Calculated properties

compound & symmetry & measured & method & volume [Å³ per atom] \\
\hline
RaAcTl$_{2}$ & Amm2, orthorhombic & - & DFT-r2SCAN & 41 \\
Lu3InGe4O14 & R-3m & - & DFT-r2SCAN & 11 \\
molybdite (MoO$_{3}$) & - & volume 12.69 Å³/atom (diffraction) & r2SCAN+rVV10 & 12 \\
RaSrPt$_{2}$ & P$\bar{6}$m2, hexagonal & - & DFT-r2SCAN & 30 \\
corundum-type Ti2O3 & R-3c & volume 10.53 Å³/atom (diffraction) & DFT-PBEsol & 10 \\
Cs$_{2}$PtP$_{2}$ & Cmcm, orthorhombic & - & DFT-r2SCAN & 32 \\
Na$_{2}$PdCl$_{6}$ & R$\bar{3}$, rhombohedral & - & r2SCAN+rVV10 & 23 \\
LaGeI & R-3m & - & rev-vdW-DF2 & 32 \\
MnSbS$_{2}$Cl & Pnma, orthorhombic & - & r2SCAN+rVV10 & 22 \\
GaSnO(BO$_{3}$) & Pbcn, orthorhombic & - & r2SCAN+rVV10 & 12 \\
ScRu$_{2}$Si$_{2}$ & I4/mmm, tetragonal & - & r2SCAN+rVV10 & 16 \\
Sc$_{2}$CuAl$_{3}$ & R$\bar{3}$m, rhombohedral & - & DFT-PBEsol & 17 \\
SrMg$_{2}$Ga$_{2}$ & I4/mmm, tetragonal & - & DFT-PBEsol & 24 \\
LiF & P4$_{2}$/mnm, tetragonal & LiF (Fm-3m): volume 8.17 Å³/atom (diffraction) & DFT-r2SCAN & 10 \\
Na3GaP2 & Ibam & - & DFT-r2SCAN & 23 \\
LaYB2N2 & Amm2 & - & DFT-r2SCAN & 13 \\
Rb$_{2}$AuRhF$_{6}$ & Fm$\bar{3}$m, cubic & - & r2SCAN+rVV10 & 16 \\
TlPO$_{3}$ & P$\bar{4}$2$_{1}$c, tetragonal & - & r2SCAN+rVV10 & 16 \\
IrPt$_{2}$B$_{3}$ & P$\bar{3}$m1, trigonal & - & DFT-r2SCAN & 11 \\
Ge$_{4}$Te$_{3}$I$_{2}$ & Cm, monoclinic & - & optB88-vdW & 31 \\
Ba$_{2}$TiSnO$_{6}$ & P4mm, tetragonal & - & DFT-r2SCAN & 14 \\
K$_{2}$Li$_{2}$Be$_{3}$F$_{10}$ & Fdd2, orthorhombic & - & r2SCAN+rVV10 & 13 \\
CaScO2 & R-3m & - & DFT-r2SCAN & 12 \\
KIO3 & P63 & KIO3 (P1): volume 17.78 Å³/atom (diffraction) & DFT-r2SCAN & 24 \\